Computed values

Task: estimate the r²SCAN result for cubic NaCaTlPb [F-43m].
Answer: V/N 28.3 Å^3/atom

Q: What does r²SCAN give for tetragonal RbAgH2 [I-42d]?
A: The V/N is 17.5 Å^3/atom.

Task: estimate the r²SCAN result for rhombohedral K2Pd(IO3)6 [R-3].
Answer: V/N 15.4 Å^3/atom

When SrTiO3 (Pm-3m) is measured, the volume is 11.91 Å³/atom (diffraction).
Task: estimate the r²SCAN result for SrTiO3 [R-3].
Answer: V/N 13.2 Å^3/atom

Task: estimate the r²SCAN result for tetragonal SrMgNi8Sn4 [I422].
Answer: V/N 16.2 Å^3/atom

Q: What does r²SCAN give for tetragonal La2Mg3 [P4/mmm]?
A: The V/N is 30.0 Å^3/atom.

Task: estimate the r²SCAN result for monoclinic Li5PaO5 [C2/m].
Answer: V/N 11.5 Å^3/atom

Task: estimate the r²SCAN result for rhombohedral Mg4PdAg2Au [R-3m].
Answer: V/N 17.3 Å^3/atom

Task: estimate the r²SCAN result for ScZn8 [I4/mmm].
Answer: V/N 15.1 Å^3/atom

Q: What does r²SCAN give for monoclinic RuRh2Pt6 [C2/m]?
A: The V/N is 14.8 Å^3/atom.

Experiment gives NdP5O14 (P21/c) a volume of 12.83 Å³/atom (320 K, diffraction).
Task: estimate the r²SCAN result for orthorhombic neodymium ultraphosphate.
Answer: V/N 13.1 Å^3/atom

Q: What does r²SCAN+U give for SrLaTi2O6 [Pc]?
A: The V/N is 12.2 Å^3/atom.

Q: What does r²SCAN give for WMnIr2 [I4/mmm]?
A: The V/N is 14.3 Å^3/atom.

Q: What does r²SCAN give for cubic Mg2Pd6B [Fm-3m]?
A: The V/N is 14.5 Å^3/atom.

Task: estimate the r²SCAN result for tetragonal Pd4Ag3 [I4/mmm].
Answer: V/N 15.8 Å^3/atom

Q: What does r²SCAN+rVV10 give for TlPdTe [C2/m]?
A: The V/N is 26.7 Å^3/atom.

Task: estimate the r²SCAN result for hexagonal Sc3Cu2Ag3 [P-62m].
Answer: V/N 18.0 Å^3/atom

When ThB4 (P4/mbm) is measured, the volume is 10.83 Å³/atom (diffraction).
Task: estimate the r²SCAN result for tetragonal thorium tetraboride [P4/mbm].
Answer: V/N 10.9 Å^3/atom

Task: estimate the r²SCAN+U+rVV10 result for triclinic Li2CaMoCl8 [P-1].
Answer: V/N 23.9 Å^3/atom

Task: estimate the r²SCAN result for trigonal Sc3TaFe8 [P3m1].
Answer: V/N 14.3 Å^3/atom

Q: What does r²SCAN+rVV10 give for monoclinic RbCdSbS3 [P21/m]?
A: The V/N is 29.7 Å^3/atom.

Task: estimate the r²SCAN result for cubic V6MnFe [Pm-3].
Answer: V/N 12.8 Å^3/atom

Task: estimate the r²SCAN+rVV10 result for monoclinic Tl3GdI6 [C2].
Answer: V/N 44.5 Å^3/atom

Q: What does r²SCAN give for hexagonal La3RhGa3Si2 [P-62m]?
A: The V/N is 21.9 Å^3/atom.